First-principles data

Q: What does r²SCAN give for Sr6AgIn in #12?
A: The lattice constant a is 8.207 Å, the lattice constant b is 8.207 Å and the lattice constant c is 11.15 Å.

Task: estimate the r²SCAN result for S_As in ordered InAs0.5Sb0.5 in #129 (1 of 8 replaced).
Answer: lattice constant a 5.801 Å, lattice constant c 6.364 Å, mean distance from the doped site to its 5 nearest neighbours 2.837 Å and change in volume per atom 0.016 %

Task: estimate the r²SCAN result for Lu_Sc (site 1 of 2) in cubic scandium oxide (1 of 16 replaced).
Answer: lattice constant a 9.869 Å, mean distance from the doped site to its 6 nearest neighbours 2.199 Å and change in volume per atom 1.017 %

Task: estimate the HSE result for lanthanum fluoride in #194.
Answer: lattice constant a 4.163 Å, lattice constant c 7.348 Å, density 5.900 g/cm³, mean distance to the nearest neighbour 2.411 Å and mean distance from F to its 9 nearest neighbours 2.631 Å
In experiments on it, a = 4.148, c = 7.354 Å (diffraction). In experiments on LaF3 (P-3c1), the density is 5.94 g/cm³ (given as specific gravity).

Q: What does r²SCAN give for La substituting for Nb in Nb2AlC MAX phase in P63/mmc (1 in 16)?
A: The lattice constant a is 3.143 Å, the lattice constant c is 14.13 Å, the mean distance from the doped site to its 3 nearest neighbours is 2.512 Å and the change in volume per atom is 3.806 %.

Task: estimate the r²SCAN result for CaIrFeGe2 in #119.
Answer: lattice constant a 4.054 Å and lattice constant c 10.70 Å

Q: What does GGA-PBEsol give for Pd_Ni (site 4 of 4) in RuCo7Ni4 in #156 (25% Pd substitution)?
A: The lattice constant a is 2.528 Å, the lattice constant c is 24.08 Å, the mean distance from the doped site to its 12 nearest neighbours is 2.580 Å and the change in volume per atom is 3.827 %.

Task: estimate the HSE result for As substituting for O (6-fold site) in Cs2CaCd2O4 in C2/m (1 in 12).
Answer: lattice constant a 14.85 Å, lattice constant b 3.876 Å, lattice constant c 9.858 Å, mean distance from the doped site to its nearest neighbour 2.520 Å and change in volume per atom 10.74 %